[DFT (PBEsol)] orthorhombic CaZn2 (Imma), at 3 GPa: largest Ca–ligand distance in the first coordination shell = 3.644 angstrom, relative volume variation = -5.032 %
[DFT (PBEsol)] IrO2 (Pa-3): volume per atom = 9.6 A^3/atom; vs observed: IrO2 (P42/mnm): volume 10.68 Å³/atom (diffraction)